{"compound": "Br6 K2 Pt1", "space_group": "I4/m", "method": "r²SCAN+rVV10", "change of the mean refractive index with pressure [10⁻³ per GPa]": 83.61, "largest stress-optic coefficient [per TPa]": 90.4, "largest acousto-optic figure of merit for longitudinal sound [10⁻¹⁵ s³/kg]": 430.74, "largest Brillouin figure n⁷p²/ρv [10⁻⁹ m² s/kg]": 3464.1}
{"compound": "Ca3 Pd2", "space_group": "R3̄", "method": "r²SCAN", "spin polarisation of the current, negative for the minority spin [%]": 0.0, "lowest plasma frequency of any direction [eV]": 2.40, "highest plasma frequency of any direction [eV]": 3.02, "resistivity times mean free path [10⁻¹⁶ Ω m²]": 32.8, "resistivity times mean free path, along the best axis [10⁻¹⁶ Ω m²]": 27.1, "resistivity times mean free path, along the worst axis [10⁻¹⁶ Ω m²]": 36.8}
{"compound": "LuBr2", "space_group": "P-3m1", "method": "r²SCAN+rVV10", "width of the clear window above the lowest plasmon [eV]": 2.59, "width of the hyperbolic range of photon energy [eV]": 1.74, "chroma C*": 60, "lightness L*": 63, "redness a*": 22, "yellowness b*": 55}
{"compound": "Cs3 Na1 O4 Ti1", "space_group": "Pnma", "method": "HSE", "calculated least direct gap [eV]": 4.51}
{"compound": "C2 Si2 Y3", "space_group": "Cmmm", "method": "r²SCAN", "volume [Å³ per atom]": 18.7}
{"compound": "Cs1 Mn1 P1", "space_group": "P4/nmm", "method": "r²SCAN+rVV10", "volume [Å³ per atom]": 26.3, "expt.": "volume 26.67 Å³/atom (diffraction)"}
{"compound": "Pt1 Sb1 Si1", "space_group": "P2₁/c", "system": "temperature: 300", "method": "r²SCAN", "free path beyond which half of the heat is carried at 300 K by the Boltzmann equation in r2SCAN [nm]": 134.9}
{"compound": "Ac1 Sb1 Te4", "space_group": "P4mm", "method": "r²SCAN+D4", "volume [Å³ per atom]": 33.1}
{"compound": "H1 Pt2", "space_group": "Cm", "method": "r²SCAN with spin-orbit coupling", "mean spin splitting at the Fermi level in r2SCAN [meV]": 80}
{"compound": "HgCo2O4", "space_group": "Fd-3m", "method": "r²SCAN+U", "volume [Å³ per atom]": 10.7}
{"compound": "Heusler YbPd₂Sn", "method": "r²SCAN", "volume [Å³ per atom]": 18.9, "expt.": "volume 17.60 Å³/atom (diffraction)"}
{"compound": "In1 Li5 O4", "space_group": "I4̄2m", "method": "HSE", "calculated least direct gap [eV]": 4.58}